Simulation summary

Task: estimate the Boltzmann equation in r²SCAN+U result for Ba2MnTeO6 [Fm-3m] (remark: without scattering by spins).
Answer: ratio of κ_ph along the most conductive direction to that along the least conductive (300 K, Boltzmann equation, r²SCAN+U) 1.00, lattice thermal conductivity along the least conductive direction at 300 K (BTE, r2SCAN+U) 5.94 W/mK and average κ_lat (r2SCAN+U, 300 K) 5.90 W/mK

Task: estimate the Boltzmann equation in r²SCAN+U result for Zn4CoO5 [P3m1] (remark: without scattering by spins).
Answer: ratio of κ_ph along the most conductive direction to that along the least conductive (300 K, Boltzmann equation, r²SCAN+U) 1.14, lattice thermal conductivity along the least conductive direction at 300 K (BTE, r2SCAN+U) 36.33 W/mK and average lattice thermal conductivity at 300 K from the Boltzmann transport equation with r2SCAN+U 39.66 W/mK

Q: What does Boltzmann equation in r²SCAN+U give for Ni2MnTi3(PO4)6 [R3] (remark: without scattering by spins)?
A: The ratio of κ_ph along the most conductive direction to that along the least conductive (300 K, Boltzmann equation, r²SCAN+U) is 1.10, the lattice thermal conductivity along the least conductive direction at 300 K (BTE, r2SCAN+U) is 2.22 W/mK and the average κ_lat (r2SCAN+U, 300 K) is 2.37 W/mK.

Q: What does Boltzmann equation in r²SCAN+U give for LiNiSnO4 [Imma] (remark: without scattering by spins)?
A: The ratio of κ_ph along the most conductive direction to that along the least conductive (300 K, Boltzmann equation, r²SCAN+U) is 1.32, the lattice thermal conductivity along the least conductive direction at 300 K (BTE, r2SCAN+U) is 8.93 W/mK, the average lattice thermal conductivity at 300 K from the Boltzmann transport equation with r2SCAN+U is 10.16 W/mK and the mean phonon thermal conductivity κ_ph at 300 K and 20 nm grain size calculated using r2SCAN with a Hubbard U correction is 3.92 W/mK.

Q: What does Boltzmann equation in r²SCAN+U give for Ca3Mg2Fe(CO3)6 [P-1] (remark: without scattering by spins)?
A: The ratio of κ_ph along the most conductive direction to that along the least conductive (300 K, Boltzmann equation, r²SCAN+U) is 1.29, the lattice thermal conductivity along the least conductive direction at 300 K (BTE, r2SCAN+U) is 3.91 W/mK and the average κ_lat (r2SCAN+U, 300 K) is 4.58 W/mK.

Task: estimate the Boltzmann equation in r²SCAN+U result for LiNiAsO4 [Imma] (remark: without scattering by spins).
Answer: ratio of κ_ph along the most conductive direction to that along the least conductive (300 K, Boltzmann equation, r²SCAN+U) 1.55, lattice thermal conductivity along the least conductive direction at 300 K (BTE, r2SCAN+U) 8.90 W/mK, average lattice thermal conductivity at 300 K from the Boltzmann transport equation with r2SCAN+U 10.91 W/mK and mean phonon thermal conductivity κ_ph at 300 K and 20 nm grain size calculated using r2SCAN with a Hubbard U correction 4.5 W/mK

Q: What does Boltzmann equation in r²SCAN+U give for Ca2TaMoO6 [P21/m] (remark: without scattering by spins)?
A: The ratio of κ_ph along the most conductive direction to that along the least conductive (300 K, Boltzmann equation, r²SCAN+U) is 1.06, the lattice thermal conductivity along the least conductive direction at 300 K (BTE, r2SCAN+U) is 5.21 W/mK, the average lattice thermal conductivity at 300 K from the Boltzmann transport equation with r2SCAN+U is 5.35 W/mK and the mean phonon thermal conductivity κ_ph at 300 K and 20 nm grain size calculated using r2SCAN with a Hubbard U correction is 2.73 W/mK.

Task: estimate the Boltzmann equation in r²SCAN+U result for CoTi2O5 [Cmcm] (remark: without scattering by spins).
Answer: ratio of κ_ph along the most conductive direction to that along the least conductive (300 K, Boltzmann equation, r²SCAN+U) 1.12, lattice thermal conductivity along the least conductive direction at 300 K (BTE, r2SCAN+U) 8.32 W/mK and average κ_lat (r2SCAN+U, 300 K) 8.71 W/mK
When it is measured, the thermal conductivity is 3.045 W/(m K) (polycrystal, 295 K, transient plane source).